DFT results

## TaTe5 (#63)
r²SCAN+rVV10 results
barrier height for layer gliding: 4.60 meV/Å^2
energy barrier for interlayer sliding at the more resistant gap if two exist: 4.60 meV/Å^2

## IrPt31S32 (1 1 0) (#71)
DFT-r2SCAN results
remark: may be polar
specific surface energy: 1.15 J/m2

## rock-salt SnSe (3 1 1)
r²SCAN+rVV10 results
electron work function: 4.03 eV
measured: SnSe (Pnma): work function 3.9 eV

## Bi2CoTi4 (1 1 0) (#140)
DFT-r2SCAN results
specific surface energy: 0.76 J/m2

## ThBa2O4 (#61)
DFT-r2SCAN results
density ρ: 6.77 g/cm^3
energy above the convex hull of competing phases: 28 meV per atom
cohesive energy (E_coh): 6.43 eV/atom

## Ru3TbB2 (#191)
DFT-r2SCAN results
incompressibility: 237 GPa

## InCdAgS3 (#9)
HSE06+D3 results
cell volume per atom: 24.1 A^3/atom

## CuHfGe (1 1 0) (#139)
DFT-PBEsol results
specific surface energy: 1.81 J/m2

## Sc4BiSe3 (#47), neutral Se monovacancy
DFT-r2SCAN results
change in total supercell magnetisation on introducing a vacancy: 0.00 μ_B

## CrF3 (R-3c)
a learned potential, on slabs that it relaxed and DFT didn't results
weighted surface energy ⟨γ⟩ from the Wulff construction (slabs optimised with an ML potential, not with DFT): 1.16 J/m2
area fraction of the dominant facet family in the Wulff shape (MLIP-relaxed slabs, no DFT relaxation): 45 %
equilibrium crystal shape (ECS) flatness (slabs relaxed by ML potential, not DFT): 1
equilibrium morphology elongation (slabs optimised with an ML potential, not with DFT): 1.04
Wulff shape sphericity (MLIP-relaxed slabs, no DFT relaxation): 0.92

## ZrCu4Te4 (#215)
r²SCAN+rVV10 results
theoretical band-gap energy: 1.43 eV

## GaHgSbTe (#31)
the study of doping limits (r²SCAN, against HSE06's band edges) results
E_pin(p-type) − E_VBM: 0.00 eV

## Te7O6F30 (R-3)
DFT-HSE06 results
theoretical band-gap energy: 4.77 eV

## In15BiPb8O40 (#8)
G₀W₀@r²SCAN, before the exciton results
theoretical E_g (G0W0, no excitonic correction): 1.07 eV

## TiHf3Ca4O12 (0 0 1) (#107)
r²SCAN+rVV10 results
remark: perhaps lowered by a distortion
specific surface energy: 1.44 J/m2

## Wadsley–Roth VNb9O25 (1 0 1)
DFT-r2SCAN results
specific surface energy: 0.88 J/m2

## monoclinic GeP, N interstitial defect
r²SCAN+rVV10, against HSE06's band edges results
donor transition level below the conduction band minimum: 1.01 eV
acceptor ionization energy: 0.38 eV
deepest defect level measured from the nearest band edge: 0.38 eV

## ZnCd4Te5 (3 1 2) (#82)
band alignment in G0W0 (on r²SCAN's bands) results
ionization energy (G0W0): 6.29 eV
G0W0 electron affinity of the most stable surface: 4.39 eV

## Li2CdCl4 (Imma)
r²SCAN+U, scaled to measurement results
E_em(Mn²⁺) from r²SCAN+U: 1.97 eV

## SiPN3 (#9)
DFT-r2SCAN results
total magnetic moment per atom: 0.00 μB/atom

## Ni6O7 (#2)
DFT-r2SCAN results
flatness of the equilibrium crystal shape: 1.11
surface area fraction of the dominant form on the equilibrium crystal shape: 36 %
sphericity (Wulff construction): 0.82

## Ga3AuPr (#107)
r²SCAN+rVV10 results
remark: 4f moments left out
total magnetic moment per atom: 0.00 μB/atom

## RaSrV4N8 (P-31m)
r²SCAN (on a learned potential's structures, which DFT didn't relax again where its forces were small, with any size correction from that potential's own relaxations) results
copper interstitial migration energy along the most favorable pathway: 0.608 eV

## CaSO4 (#63)
DFT-r2SCAN results
enthalpy of formation: -2.35 eV/atom
measured: formation enthalpy -1434 kJ/mol (high-temperature oxide melt solution calorimetry)